BaGeO$_{3}$ (P6$_{3}$/mmc) by hybrid DFT (HSE06) → theoretical band-gap energy 5.6 eV
K$_{3}$O$_{4}$V (I-42m) by hybrid DFT (HSE06) → theoretical band-gap energy 5.5 eV
Mn$_{3}$PdS$_{6}$ (R-3) by DFT (r2SCAN) → theoretical band-gap energy 0.0 eV
Bi$_{4}$CaO$_{9}$ (P2/c) by hybrid DFT (HSE06) → theoretical band-gap energy 2.2 eV
CaMoN3 (C2/m) by hybrid DFT (HSE06) → theoretical band-gap energy 1.9 eV
PPbS$_{4}$Tl (Pnma) by r²SCAN+rVV10 → theoretical band-gap energy 2.2 eV
SSeTa$_{5}$ (I4mm) by vdW-DF-cx → theoretical band-gap energy 0.0 eV
CdZnTeS (R3m) by G0W0 with spin-orbit coupling → theoretical band-gap energy 1.6 eV
BiInS$_{2}$ (Pmc2$_{1}$) by r²SCAN+rVV10 → theoretical band-gap energy 0.3 eV
NaSe$_{2}$Tb (R-3m) by hybrid DFT (HSE06) (remark: 4f levels left out) → theoretical band-gap energy 2.6 eV
clinoenstatite-type GeMgO$_{3}$ by hybrid DFT (HSE06) → theoretical band-gap energy 4.6 eV; vs measured: GeMgO3 (Pbca): optical gap 5.68 eV (polycrystal, 295 K, diffuse reflectance)
InLiMgO$_{3}$ (Imm2) by hybrid DFT (HSE06) → theoretical band-gap energy 4.2 eV
Pd3Ge (I4/mcm) by r²SCAN+rVV10 → theoretical band-gap energy 0.0 eV
AlKTe$_{2}$ (I4/mcm) by DD-r²SCANH with spin-orbit coupling → theoretical band-gap energy 2.8 eV
pyrite-type RuS$_{2}$ by DFT (r2SCAN) → theoretical band-gap energy 0.9 eV; vs measured: band gap 1.4 eV
F$_{5}$LiTl$_{4}$ (P-1) by hybrid DFT (HSE06) → theoretical band-gap energy 3.4 eV
tetragonal spinel LiNbO$_{4}$Zn by r²SCANh → theoretical band-gap energy 4.4 eV
Bi$_{4}$I$_{2}$O$_{5}$ (P2$_{1}$/c) by DD-r²SCANH with spin-orbit coupling → theoretical band-gap energy 3.1 eV; vs measured: Bi4I2O5 (monoclinic, P21): optical gap 2.18 eV (previously reported value)
P$_{4}$Si$_{3}$ (I-42m) by DD-r²SCANH → theoretical band-gap energy 1.1 eV
Mg2CdO3 (P-3m1) by DD-r²SCANH with spin-orbit coupling → theoretical band-gap energy 5.0 eV
ordered Mg$_{0.125}$Cd$_{0.875}$O (P-6m2) by hybrid DFT (HSE06) → theoretical band-gap energy 1.2 eV
O$_{4}$PdSe (C2/c) by hybrid DFT (HSE06) → theoretical band-gap energy 3.4 eV
wurtzite-derived GeMgN$_{2}$ by hybrid DFT (HSE06) → theoretical band-gap energy 4.1 eV; vs measured: GeMgN2 (Pna21): band gap 4.28 eV (film, optical transmittance)
Al$_{3}$BC$_{3}$ (P6$_{3}$/mmc) by hybrid DFT (HSE06) → theoretical band-gap energy 2.6 eV
tetragonal perovskite HfO$_{3}$Sr by DD-r²SCANH with spin-orbit coupling → theoretical band-gap energy 6.7 eV; vs measured: HfO3Sr (cubic perovskite, Pm-3m): band gap 6.1 eV
Ca$_{2}$Hf$_{3}$O$_{8}$ (C2/m) by PBE0 → theoretical band-gap energy 6.6 eV
Li2SnSiS4 (I-42m) by r²SCANh → theoretical band-gap energy 2.7 eV
SSe$_{2}$Zn$_{3}$ (Cc) by hybrid DFT (HSE06) → theoretical band-gap energy 2.6 eV
CuAu-I In$_{0.5}$Al$_{0.5}$As by hybrid DFT (HSE06) → theoretical band-gap energy 1.5 eV
cubic double perovskite AlO$_{6}$Sr$_{2}$Ta by DFT (r2SCAN) → theoretical band-gap energy 4.2 eV
AgAsIn$_{2}$S$_{2}$ (I-4m2) by r²SCAN+rVV10 → theoretical band-gap energy 0.2 eV
F$_{8}$In$_{2}$Mg (C2/m) by hybrid DFT (HSE06) → theoretical band-gap energy 6.4 eV